First-principles data

Calculations on Al2(CN2)3 (space group R-3c, #167) with HSE06 yield a calculated E_gap of 4.18 eV. Calculations on Sc4In2O (space group I4/mmm) with HSE06 yield a calculated E_gap of 0.00 eV. With HSE06, we obtain for Sb4SiTe7 (space group P-3m1) a calculated E_gap of 0.49 eV. Calculations on LiV3O8 (lithium trivanadate) (space group P21/m, #11) with HSE06 yield a calculated E_gap of 2.99 eV. With r²SCAN, we obtain for Ti3NbIn2N2 (space group P3m1, #156) a calculated E_gap of 0.00 eV. With G0W0 with spin-orbit coupling, we obtain for TiSnO4 (space group Cmm2) a calculated E_gap of 3.93 eV. With HSE06, we obtain for half-Heusler ZrPtSn a calculated E_gap of 1.31 eV. With r2SCANh, we obtain for Ca3Al2Si3O12 (space group Ia-3d, #230) a calculated E_gap of 6.85 eV. Calculations on rock-salt strontium polonide with r²SCAN yield a calculated E_gap of 2.00 eV. With r²SCAN, we obtain for Hf3MnPt12 (space group P4/mmm, #123) a calculated E_gap of 0.00 eV. With an optimally tuned hybrid with spin-orbit coupling, we obtain for Cu2MgSiS4 (space group Pmn21) a calculated E_gap of 3.48 eV. As measured, it has a band gap of 3.2 eV (powder, UV/Vis/NIR diffuse reflectance). With r2SCAN+rVV10, we obtain for Y5BiP4 (space group I4/m, #87) a calculated E_gap of 0.00 eV. With HSE06, we obtain for Sn2Sb2Se5 (space group P-3m1, #164) a calculated E_gap of 0.38 eV. Calculations on Ag2BeSnS4 (space group I-4, #82) with G0W0 with spin-orbit coupling yield a calculated E_gap of 2.14 eV. Calculations on NaLuMgWO6 (space group P21, #4) (without spin polarization) with r²SCAN yield a calculated E_gap of 3.93 eV. With r2SCAN+U+rVV10, we obtain for K2Mn3Br8 (space group R-3m, #166) a calculated E_gap of 3.60 eV. Calculations on Zn2SiTe4 (space group I-42m, #121) with HSE06 yield a calculated E_gap of 2.16 eV. With r²SCAN, we obtain for Cu4TiS4 (space group I-42m, #121) a calculated E_gap of 1.60 eV. Calculations on Ta6Mo (space group C2/m, #12) with r²SCAN yield a calculated E_gap of 0.00 eV. With HSE06, we obtain for Sb2TeSe2 (space group R-3m, #166) a calculated E_gap of 0.73 eV. Calculations on CaFe2O4-type strontium yttrium oxide with DD-RSH-CAM with spin-orbit coupling yield a calculated E_gap of 6.73 eV. Experimentally, SrY2O4 (Pnma) has a band gap of 6.1 eV (vacuum-ultraviolet reflectance). With r2SCANh, we obtain for Ti3SnO8 (space group Cmmm) a calculated E_gap of 3.11 eV. Calculations on Hg2Zn2Te3Se (space group C2) with HSE06 yield a calculated E_gap of 0.94 eV. Calculations on AgAl3As2Se2 (space group P-4m2) with TASK yield a calculated E_gap of 2.51 eV. Calculations on Sr-hardystonite (strontium zinc silicate) with DD-RSH-CAM with spin-orbit coupling yield a calculated E_gap of 8.18 eV. Calculations on Al4SiC4 (space group P63mc, #186) with evGW0 yield a calculated E_gap of 2.29 eV. In experiments on it, the band gap is 2.4 eV (hexagonal, single crystal, UV-Vis-NIR transmittance). Calculations on NdScTe3 (space group Pnma, #62) with HSE06 (remark: 4f levels left out) yield a calculated E_gap of 0.27 eV. With HSE06, we obtain for LaTiNbO6 (space group P3, #143) a calculated E_gap of 5.20 eV. Calculations on CaGd2Te4 (space group C2/m, #12) with HSE06 yield a calculated E_gap of 1.67 eV. Calculations on Cd4ZnS5 (space group Cmc21, #36) with HSE06 yield a calculated E_gap of 2.37 eV. Calculations on Li8TaO6 (space group P-1, #2) with HSE06 yield a calculated E_gap of 1.72 eV. With G0W0 with spin-orbit coupling, we obtain for BaMg2Se3 (space group Immm, #71) a calculated E_gap of 3.19 eV.